First-principles data

When Cu₂GeSe₃ [Cc] is calculated with SevenNet-0+D3(BJ) (machine-learned potential), the E_f is -0.21 eV atom⁻¹. In the lab, it shows a formation enthalpy of -173.9 kJ/mol, or -0.3004 eV/atom (powder, 298 K, EMF with a solid Cu+ electrolyte).
We ran DFT-PBEsol on a (101̄1)-oriented surface of AlB2-type TaB₂ [P6/mmm] (slab thickness = 4.1 Å) and found that its WF is 4.78 eV. In the lab, TaB2 (P6/mmm) shows a work function of 4.06 eV (extrapolated to 0 K from linear high-temperature dependence).
We ran hybrid DFT (HSE06) on SrPdAuSn2 [P4/nmm] (remark: doubtful: it includes the strain energy of another functional's geometry) and found that its E_f is -0.69 eV atom⁻¹.
When a two-dimensional (2D) nanosheet of ordered Sn₀.₅Ge₀.₅Bi₂Te₄ is calculated with hybrid DFT (HSE06), the theoretical maximum bandgap in the neighbourhood of the Fermi energy is 1.013 eV and the theoretical occupied-unoccupied gap is 1.013 eV.
When KMnCl3 [I4/mcm] is calculated with RS-DDH, the theoretical maximum bandgap in the neighbourhood of the Fermi energy is 6.179 eV, the theoretical occupied-unoccupied gap is 6.179 eV and the max. atomic spin moment m_s is 4.532 Bohr magnetons. In experiments on KMnCl3 (α, Pnma), the ordered moment is 4.6 μB (for Mn).
When La5PAs4 [Immm] is calculated with DFT (r2SCAN), the cell volume per atom is 29.4 A^3/atom.
When a substitutional tin impurity at the indium site in Pd₈In₂Bi [Cmmm] (1 out of 6) is calculated with rev-vdW-DF2, the D(E) averaged from about 0.4 eV below to about 0.4 eV above E_F is 0.448 states/eV per atom.
We ran DFT-PBEsol on a (010)-oriented surface of Nb₃WMo₂ [Cm] (slab thickness = 8.0 Å) and found that its theoretical band-gap energy is 0.00 eV.
We ran DFT (LDA) on a substitutional hafnium impurity at the molybdenum site in D019 MoCo₃ (1 out of 6) (remark: doubtful: it includes the strain energy of another functional's geometry) and found that its energy of substitution is -0.96 eV.
We ran DFT (r2SCAN) on a (101̄0)-oriented surface of LaNiIn [P6̄2m] (slab thickness = 12.8 Å) and found that its surface energy σ is 1.14 J/m2.
When a neutral scandium vacancy defect in ScAu₄ [C2/m] (cell size N_atoms = 30) is calculated with DFT (r2SCAN) (remark: doubtful: the average over energy may be far from the value at the Fermi level itself, and can even change the other way), the D(E) averaged from about 0.4 eV below to about 0.4 eV above E_F is 0.330 states/eV per atom.
When a film with its surfaces parallel to the (110) planes of Sc₂RuIr (thickness ≈ 9 Å, Pt substituted for the outermost Ir) is calculated with DFT-PBEsol, the D(E) averaged from about 0.2 eV below to about 0.2 eV above E_F is 0.676 states/eV per atom.
We ran DFT (r2SCAN) on a (010) film of W2Ga2Al7 (about 12 Å thick (on the ordered crystal's own axes), with Pb for the outermost Ga) and found that its theoretical band-gap energy is 0.00 eV.
We ran N12 on a neutral niobium vacancy defect (site 4 of 4) in ordered Ta₀.₂₅Nb₀.₇₅As₀.₁₂₅P₀.₈₇₅ [Amm2] (32-atom supercell, elemental reference states) and found that its E_f is 4.93 eV.
When Hf₂ZnIn [P4/mmm] is calculated with PET-OMAD-S (machine-learned potential), the cell volume per atom is 19.1 A^3/atom.
We ran DFT-PBEsol on a neutral aluminum vacancy defect (site 1 of 4) in ordered Sc₀.₅Al₀.₅N [Pm] (cell size N_atoms = 32) (remark: doubtful) and found that its theoretical occupied-unoccupied gap is 0.101 eV.